Simulation summary

* (010)-oriented AuScY2 surface (#44), 12.7 Å thick: MS-B86bl DOS near EF (about ±0.2 eV) 1.374 states/eV per atom
* (110)-oriented PdRhY2 surface (#225), 9.7 Å thick: DFT-PBEsol DOS near EF (about ±0.2 eV) 0.559 states/eV per atom
* (110)-oriented Heusler AlNi2Ta surface, 8.4 Å thick: HSEsol+SOC DOS near EF (about ±0.2 eV) 0.404 states/eV per atom
* CuOPU (#129): LDA+U DOS near EF (about ±0.2 eV) 0.048 states/eV per atom, degree of spin polarisation around EF 31.49 %, largest local spin magnetic moment μ_spin 1.690 Bohr magnetons; vs observed: ordered moment 2.42 μB (for U, 2 K, neutron powder diffraction)
* W2Co3Pt4 (C2/m), (100) surface, 12.1 Å film: DFT-PBEsol DOS near EF (about ±0.2 eV) 0.967 states/eV per atom, degree of spin polarisation around EF -34.46 %, largest local spin magnetic moment μ_spin 1.746 Bohr magnetons
* Mg2Y3Ag (P4/mmm): DFT-PBEsol DOS near EF (about ±0.2 eV) 1.044 states/eV per atom, Hill-averaged shear modulus GH 24.55 GPa, polycrystalline Young's modulus (Hill) 63.47 GPa, C11 73.02 GPa, C12 45.78 GPa, C13 41.02 GPa
* Pd4Pt5Ru (#123): DFT (r2SCAN) DOS near EF (about ±0.2 eV) 1.505 states/eV per atom
* Au4Cu5Zn, (100) film, about 13 Å thick (on the ordered crystal's own axes), with Ag for the outermost Au: DFT (r2SCAN) DOS near EF (about ±0.2 eV) 0.269 states/eV per atom
* (110)-oriented Sc5Si2Te2 surface (#64), 12.9 Å thick: r2SCAN+SOC DOS near EF (about ±0.2 eV) 0.958 states/eV per atom
* LaCu3Ge2 (P63/mmc), (10-10) surface, 3.5 Å film: DFT (LDA) (remark: doubtful) DOS near EF (about ±0.2 eV) 0.456 states/eV per atom
* (11-20)-oriented MAX-phase CGeV2 surface, 7.4 Å thick: GAM DOS near EF (about ±0.2 eV) 0.844 states/eV per atom
* (110)-oriented Al4ScY5 surface (#123), 7.5 Å thick: DFT (r2SCAN) DOS near EF (about ±0.2 eV) 1.187 states/eV per atom
* IrRhSiZn (#216): DFT (LDA) DOS near EF (about ±0.2 eV) 0.467 states/eV per atom, average vF 3.988 10⁵ m/s
* Ba5Ga (#123): DFT (LDA) DOS near EF (about ±0.2 eV) 1.262 states/eV per atom
* LaSiZn3 (#107): hybrid DFT (HSE06) DOS near EF (about ±0.2 eV) 0.221 states/eV per atom
* Au5Ni, thin (100)-oriented layer, approximately 13 Å in thickness, {100}-oriented in the parent tetragonal frame, zinc in place of the outermost gold: hybrid DFT (HSE06) DOS near EF (about ±0.2 eV) 0.294 states/eV per atom
* (010)-oriented Au3LaSr surface (#63), 14.3 Å thick: DFT (r2SCAN) DOS near EF (about ±0.2 eV) 0.606 states/eV per atom
* (110)-oriented AuCuGa2La surface (#129), 8.7 Å thick: DFT (LDA) (remark: doubtful) DOS near EF (about ±0.2 eV) 0.550 states/eV per atom
* (11-20)-oriented AgCuZn2 surface (#166), 6.9 Å thick: DFT (r2SCAN) (remark: doubtful) DOS near EF (about ±0.2 eV) 0.386 states/eV per atom
* (010)-oriented Ba5Ca surface (#38), 4.3 Å thick: DFT (LDA) (remark: doubtful: the cells may differ in a second way, such as a distortion that only some of them made, so their differences needn't come from the stated change) DOS near EF (about ±0.2 eV) 1.172 states/eV per atom
* (100)-oriented PtZn3 surface (#139), 5.7 Å thick: DFT-PBEsol (remark: doubtful) DOS near EF (about ±0.2 eV) 0.290 states/eV per atom
* YPt2Ge (Pnma), (110) surface, 7.6 Å film: r2SCAN+SOC DOS near EF (about ±0.2 eV) 0.438 states/eV per atom
* ScW (#129): DFT-PBEsol DOS near EF (about ±0.2 eV) 0.823 states/eV per atom, average vF 3.282 10⁵ m/s
* SrCaAu2Ga2 (P-3m1), (11-20) surface, 6.8 Å film: DFT-PBEsol DOS near EF (about ±0.2 eV) 0.835 states/eV per atom
* B3W4, thin (010)-oriented layer, ≈8 Å thick, W → Cr substitution at the outermost W sites: hybrid DFT (HSE06) DOS near EF (about ±0.2 eV) 0.276 states/eV per atom, degree of spin polarisation around EF 14.76 %, largest local spin magnetic moment μ_spin 2.904 Bohr magnetons
* (110)-oriented C2OSc8 surface (#12), 5.6 Å thick: DFT (r2SCAN) DOS near EF (about ±0.2 eV) 1.098 states/eV per atom
* (010)-oriented Sc7Y3 surface (#12), 4.7 Å thick: r2SCAN+rVV10 DOS near EF (about ±0.2 eV) 2.760 states/eV per atom
* (10-11)-oriented Ga8MgPd6 surface (#148), 11.8 Å thick: MS-PBEl DOS near EF (about ±0.2 eV) 0.293 states/eV per atom
* (10-10)-oriented IrMg3Y3Zn2 surface (#189), 6.2 Å thick: DFT (r2SCAN) DOS near EF (about ±0.2 eV) 0.943 states/eV per atom
* (11-20)-oriented InNTi2 surface (#194), 7.6 Å thick: hybrid DFT (HSE06) DOS near EF (about ±0.2 eV) 0.422 states/eV per atom
* (100)-oriented AlFe6Ga2 surface (#12), 3.9 Å thick: r2SCAN+rVV10 (remark: doubtful: the cells may differ in a second way, such as a distortion that only some of them made, so their differences needn't come from the stated change) DOS near EF (about ±0.2 eV) 0.554 states/eV per atom, degree of spin polarisation around EF -10.15 %
* (110)-oriented AlCuIrZr surface (#216), 6.6 Å thick: DFT (r2SCAN) DOS near EF (about ±0.2 eV) 0.569 states/eV per atom